Computed values

With HSE, we obtain for Co$_2$Al$_5$ (P6$_3$/mmc, hexagonal) a volume of 13.4 Å³ per atom. Measurements on Co2Al5 (P63/mmc) find a volume of 13.67 Å³/atom (diffraction).
With GGA-PBE, we obtain for infinite-layer LaNiO$_2$ a volume of 13.3 Å³ per atom.
With PET-OMat (a learned potential that was trained on PBE), at its own relaxed structure and not DFT's, we obtain for rock-salt RbBr a volume of 43.2 Å³ per atom. As measured, it has a volume of 40.65 Å³/atom (diffraction).
Calculations on perovskite TbScO$_3$ with GGA-PBE yield a volume of 12.6 Å³ per atom. In the lab, it shows a volume of 12.39 Å³/atom (diffraction).
With LAK, we obtain for orthorhombic BeSiN$_2$ (Pna2$_1$, orthorhombic) a volume of 8.4 Å³ per atom. Experimentally, it has a volume of 8.36 Å³/atom (diffraction).
With revTPSS, we obtain for triclinic RuP$_4$ a volume of 15.4 Å³ per atom. In experiments on RuP4 (P-1), the volume is 15.44 Å³/atom (diffraction).
With r²SCAN+D3, we obtain for Pb$_2$VO$_2$(SeO$_3$)$_2$Cl (P2$_1$, monoclinic) a volume of 15.5 Å³ per atom. As measured, it has a volume of 15.75 Å³/atom (293 K, diffraction).
With PET-MAD (a learned potential that was trained on r²SCAN), at its own relaxed structure and not DFT's, we obtain for tetragonal ZrAl$_3$ a volume of 17.3 Å³ per atom. In experiments on it, the volume is 17.28 Å³/atom (diffraction).